Simulation summary

Within r2SCAN, Eu substituting for Sr in Ba2SrIn [P4/mmm] (1 in 8) is found to have a substitution energy of 0.20 eV.
A neutral La vacancy (VLa) in Sn$_3$AlIr$_4$La$_2$ [No. 115] (30-atom cell, from the pure elements) was studied in HSE06 (remark: doubtful: it includes the strain energy of another functional's geometry), where its defect formation energy equals 4.68 eV.
Within r2SCAN, MgCd4Zn3S8 [Cm] is found to have a computed widest gap near the Fermi level of 2.027 eV and a computed gap between filled and empty levels of 2.027 eV.
Within r2SCAN, Ir at the Zr position (IrZr) in cubic barium zirconate (1 in 8) (remark: doubtful: the run may have ended in a false, metastable or unconverged electronic or spin state) is found to have a computed widest gap near the Fermi level of 2.447 eV and a computed gap between filled and empty levels of 0.000 eV. As measured, undoped BaZrO3 (Pm-3m) has a band gap of 5.1 eV (powder, UV-vis diffuse reflectance).
In$_2$Ni$_2$Mg$_3$ [No. 166] was studied in HSE06, where its computed band gap equals 0.00 eV.
Within HSE06+D3(BJ), Ca2HFCl2 [P-4m2] is found to have a computed band gap of 5.57 eV.
ordered BeSn$_{0.5}$Si$_{0.5}$As$_2$ [No. 82] was studied in PBEsol (remark: doubtful), where its static permittivity equals 13.8.
Within HSE06, As at the S position (AsS) (site 2 of 2) in a sheet of ZrS$_2$I$_2$ (1 in 12) is found to have a lattice constant a of 7.358 Å, a lattice constant b of 12.55 Å, a height between the outermost atoms of 3.982 Å, a mean distance from the doped site to its nearest neighbour of 2.193 Å and a change in area per atom of 0.974 %.
Sb at the S position (SbS) (site 3 of 6) in ordered Hg$_{0.5}$Zn$_{0.5}$S$_{0.75}$Te$_{0.25}$ [No. 6] (1 in 12) was studied in LDA (remark: doubtful: it includes the strain energy of another functional's geometry), where its substitution energy equals 1.50 eV.
A neutral Ga interstitial (Ga$_\text{i}$) in ordered In$_{0.375}$Ga$_{0.125}$Al$_{0.5}$N [No. 156] (48-atom cell, from the pure elements) was studied in SevenNet-l3i5+D3(BJ) (machine-learned potential), where its defect formation energy equals 3.79 eV.
Within r²SCAN-L, TaCr2 [Fd-3m] is found to have a density of states within about 0.4 eV of the Fermi level of 1.037 states/eV per atom.
The (110) face of NiNb [No. 123] (9.6 Å film) was studied in PBEsol, where its surface energy equals 2.50 J/m².
HfS$_6$SnTi [Cm, No. 8] was studied in HSE06+D3, where its lattice constant a equals 13.58 Å, its lattice constant b equals 3.552 Å, its lattice constant c equals 8.580 Å, its density equals 4.498 g/cm³, its mean distance to the nearest neighbour equals 2.459 Å and its β of the conventional cell equals 106.5 °.
The (010) face of ordered In$_{0.25}$Al$_{0.75}$As$_{0.75}$Sb$_{0.25}$ [No. 8] (4.2 Å film) was studied in HSE06, where its surface energy equals 0.53 J/m².
Zr$_2$Hf$_2$SO$_5$ [No. 1] was studied in PBEsol, where its energy of formation equals -2.79 eV per atom.
Within HSE06, the (001) face of VHf$_2$C$_3$ [No. 139] (13.3 Å film) is found to have a computed band gap of 0.00 eV.
WSTe [Pm] was studied in WC, where its mean electron mass equals 0.54 electron masses.
Within mBEEF, the (100) face of Bi$_2$LaSb$_2$ [No. 63] (9.0 Å film) (remark: doubtful: it includes the strain energy of another functional's geometry) is found to have a surface energy of 0.52 J/m².
Within LDA, SnIrNp [No. 189] is found to have a net moment of 1.10 μB per atom.
Within r2SCAN, a neutral Nb vacancy (VNb) in SnPd$_6$Nb [No. 123] (32-atom cell) is found to have a density of states within about 0.4 eV of the Fermi level of 0.354 states/eV per atom.
The (110) surface of HfZr2Ag [P4/mmm] (11.1 Å film) was studied in HSE12s (remark: doubtful), where its density of states within about 0.2 eV of the Fermi level equals 0.971 states/eV per atom.
Within HSE06, Na substituting for Sn in Sn6SiO8 [I-4m2] (1 in 12) is found to have a computed gap between filled and empty levels of 0.000 eV.
RuMn$_4$Nb$_5$ [No. 123] was studied in PBEsol, where its bulk modulus equals 244 GPa.
Al$_3$Zn$_3$Hf [No. 166] was studied in SevenNet-0 (machine-learned potential), where its elastic constant C44 equals 24.98 GPa, its highest zone-centre vibration of the computed cell equals 279.2 cm⁻¹, its Poisson's ratio (Hill average) equals 0.335, its longitudinal speed of sound in a polycrystal equals 4.491 km/s, its transverse speed of sound in a polycrystal equals 2.240 km/s and its elastic Debye temperature equals 283.7 K.
A neutral Pt vacancy (VPt) (next to 12 Pt) in AlPt$_7$ [No. 225] (32-atom cell) was studied in rSCAN, where its density of states within about 0.4 eV of the Fermi level equals 0.995 states/eV per atom.
Within r2SCAN, CuScBaSe$_3$ [No. 11] is found to have a volume of 25.2 Å³ per atom.
Within PET-MAD-S 1.6 (machine-learned potential), a neutral Sr vacancy (VSr) in Zn$_3$AuSr [No. 107] (25-atom cell, from the pure elements) is found to have a defect formation energy of 3.13 eV.
ordered In$_{0.4}$Al$_{0.6}$P$_{0.4}$As$_{0.6}$ [No. 44] was studied in HSE06, where its lattice constant a equals 4.061 Å, its lattice constant b equals 4.072 Å, its lattice constant c equals 28.83 Å, its density equals 4.160 g/cm³, its mean distance to the nearest neighbour equals 2.469 Å and its shortest distance between two atoms equals 2.401 Å.
YPtZnAl2 [I4mm] was studied in rev-vdW-DF2, where its density of states within about 0.2 eV of the Fermi level equals 0.504 states/eV per atom.
Ti5Sn [Cmmm] was studied in HSE06 (remark: doubtful: it includes the strain energy of another functional's geometry), where its energy of formation equals -0.20 eV per atom.
Zr$_6$SiSb$_2$ [No. 189] was studied in PET-MAD-S 1.6 (machine-learned potential), where its volume equals 21.9 Å³ per atom.
Within SevenNet-0 (machine-learned potential), SrAg5In [I-4m2] is found to have a volume of 21.9 Å³ per atom.